Computed values

crystal  symmetry  system  functional  remark  result  measured
FeMnNi6  P4/mmm  -2.25% (110) biaxial strain  r²SCAN  -  density of states within about 0.4 eV of the Fermi level 0.533 states/eV per atom; spin polarisation near the Fermi level -47.33 %; largest spin moment on one atom 3.584 μB  -
SnGe  P63mc  -  PET-OMat-S (machine-learned potential)  -  volume 30.1 Å³/atom  -
AlGa5N6  P3m1  -3.6% (10-10) biaxial strain  PBE  -  lowest optical phonon at the zone centre (negative if imaginary) 75.26 cm⁻¹; mean electronic relative permittivity 5.526; long-wavelength refractive index (mean over directions) 2.351  -
Al2GaInS6  R3  -  r2SCAN+rVV10  -  calculated smallest direct gap 2.128 eV  -
NiO2Zn  Cm  -  PET-OMat-S (machine-learned potential)  not the ground state  shear modulus (Hill average) 21.83 GPa; Young's modulus (Hill average) 61.90 GPa; highest zone-centre vibration of the computed cell 502.8 cm⁻¹; Poisson's ratio (Hill average) 0.418; longitudinal speed of sound in a polycrystal 5.410 km/s; transverse speed of sound in a polycrystal 2.032 km/s  -
CMo2N2Nb  P-6m2  -  PBE  -  density of states within about 0.2 eV of the Fermi level 0.291 states/eV per atom  -
BGaNP  P-6m2  -  LDA  -  volume 14.6 Å³/atom  -
T′-praseodymium cuprate  -  (001)-plane biaxial strain: +1%, cell clamped out of plane  PBE  -  magnetic moment 0.50 μB/atom  -
Ge2Ni3PtSi2  Pm  +3% strain along [001], no Poisson relaxation  PBEsol  -  mean distance to the nearest neighbour 2.342 Å; shortest distance from Ni to its first shell of neighbours 2.303 Å; longest distance from Ni to its first shell of neighbours 2.880 Å  -
Ag2CuIn  P4/mmm  -  vdW-DF-C09  -  formation energy 0.05 eV/atom  -
Sc2InGaO6  R3  +0.5% biaxial strain in the (0001) plane  LDA  -  volume 11.2 Å³/atom  -
Al4NiPt  I422  -  EAM (force field)  -  volume 16.1 Å³/atom  -
zinc-blende silicon carbide  -  -  r²SCAN  -  energy relative to the C2 structure -819.2 meV/atom  -
phenacite-type germanium nitride  -  +3.6% strain along [1-100], no Poisson relaxation  revPBE  -  calculated smallest direct gap 1.768 eV  -
Bi2Co4LiP  P4/mmm  -  PBEsol  -  lattice constant a 3.583 Å; lattice constant c 11.79 Å; density 7.590 g/cm³; mean distance to the nearest neighbour 2.363 Å  -
MoS4Sn  P-6m2  +0.75% (0001) biaxial strain  LDA  -  volume 19.0 Å³/atom  -
germanium monosulfide  -  two-dimensional crystal  WC  -  electron affinity 3.47 eV  -
AlB5N6  Amm2  at p = 2 GPa  TPSS  -  calculated band gap 3.18 eV  -
β-potassium carbonate  -  +1.5% strain applied along the [010] axis  HSE06@PBE  -  calculated smallest direct gap 5.885 eV  -
Ba2SrTi3O9  Cmmm  -0.8% uniaxial strain along [100]  r²SCAN  -  electron effective mass 0.62 m_e  -
InAlO3  R3m  -  PBEsol  doubtful  hole mass (harmonic mean over directions) 1.462 m_e  -
bcc Fe  Im-3m  -3% biaxial strain in the (001) plane  r²SCAN  -  density of states within about 0.2 eV of the Fermi level 0.702 states/eV per atom; mean Fermi velocity 4.446 10⁵ m/s; spin polarisation near the Fermi level -63.67 %; largest spin moment on one atom 2.633 μB  unstrained Fe (Im-3m): ordered moment = 2.2 μB (for Fe, neutron scattering)
O10Si3Sn2  C2  constrained to the Ge2Si3O10 lattice  PBE  doubtful  hole mass (harmonic mean over directions) 4.262 m_e  -
TaWSi4  Cmmm  -  MACE-MPA-0 (machine-learned potential)  -  volume 13.9 Å³/atom  -